Computed values

Formula; Symmetry; Case; Method; Remark; Result; experiment
titanium platinum boride Ti3PtB4; #47; -; DFT-HSE06; doubtful: it includes the strain energy of another functional's geometry; ΔEf -1.10 eV atom⁻¹; -
HfNb2O7; Pa-3; at 2 GPa; DFT-PBEsol; -; static k value 10.9; -
SeO2; #15; -; optB88-vdW; doubtful: it relaxed to a cell whose proportions differ from the given one's by over 8%; volume per atom 15.5 Å^3/atom; SeO2 (P42/mbc): volume = 14.58 Å³/atom (139 K, diffraction)
CoPtNi2GeSi; P4mm; -; DFT-HSE06; -; calculated bandgap energy 0.00 eV; -
RhPdO2 delafossite; -; -; DFT-r2SCAN; -; electronic DOS in a window of about ±0.2 eV centered on the Fermi energy 0.145 states/eV per atom; -
NaLiO; Cmmm; -; DFT-HSE06; -; Γ-point frequency of the computational cell's topmost phonon branch 632.4 cm^-1; -
Ba2LuO3F; #129; -; DFT-r2SCAN; -; "frequency of the lowest Γ-point optical mode (negative values denote imaginary frequencies) 38.71 cm^-1; mean high-frequency relative permittivity 3.522; isotropically averaged refractive index n(λ → ∞) 1.877; Δn (ne − no) -0.028"; -
potassium mercury antimonide KHgSb; #194; -; rVV10; -; calculated bandgap energy 0.00 eV; band gap = 0.2 eV (roughly, an indirect gap, at 10 K, by angle-resolved photoemission, on a single crystal)
SrAg2SiS3Se; P1; on the lattice of BaAg2SiS3Se; DFT-HSE06; doubtful; calculated bandgap energy 1.74 eV; -
thortveitite-type In2Ge2O7; #12; -; B3LYP+SOC; -; calculated direct band gap 4.117 eV; band gap = 4.43 eV
potassium iridium sulfide KIrS2; #160; -; SCAN; -; ΔEf -0.85 eV atom⁻¹; -
cesium indium phosphide Cs2InP; #38; -; DFT-PBEsol; doubtful: the gap is so narrow that the bands may be inverted; conduction-band effective mass 0.78 m_e; -
magnesium zinc copper oxide Mg2ZnCu2O5; #44; -; DFT-PBEsol; -; "electronic DOS in a window of about ±0.2 eV centered on the Fermi energy 0.462 states/eV per atom; spin polarization around the Fermi energy -79.57 %; highest spin moment of any atom 0.585 μ_B"; -
Lu3Zr intermetallic; #221; -; DFT-HSE06; -; electronic DOS in a window of about ±0.2 eV centered on the Fermi energy 1.372 states/eV per atom; -
calcium cadmium phosphide Ca3Cd2P4; #12; -; DFT-HSE06; -; B0 56 GPa; -
lutetium indium gallium oxide LuIn2GaO6; #187; -; DFT-PBEsol; -; volume per atom 12.8 Å^3/atom; -
YCu2GeAs; #107; in the unit cell of YRu2GeAs; DFT-HSE06; -; calculated bandgap energy 0.00 eV; -
magnesium zinc tin arsenide MgZnSn2As4; #82; -; PBEsol+D3(BJ); doubtful: the gap is so narrow that the bands may be inverted; directional harmonic mean hole mass ⟨1/mh*⟩⁻¹ 0.081 m_e; -
PbSnSSe; R3m; at 3 GPa; DFT-r2SCAN; -; volume per atom 25.6 Å^3/atom; -
cadmium mercury zinc sulfide CdHg2ZnS4; #8; -0.5% [100] uniaxial strain; evGW@r²SCAN; -; calculated direct band gap 1.389 eV; -
LiClF2; #194; -; PET-MAD-S 1.6 (machine-learned potential); -; volume per atom 13.4 Å^3/atom; -
molybdenum nitride MoN2; #194; under 10 GPa; B3LYP; -; calculated bandgap energy 2.12 eV; -
Fe3CoMn2 intermetallic; #123; -; MEAM (force field); -; volume per atom 11.9 Å^3/atom; -
LaTaO4; I41/a; -; GW (G0W0@r²SCAN); -; calculated bandgap energy 6.98 eV; -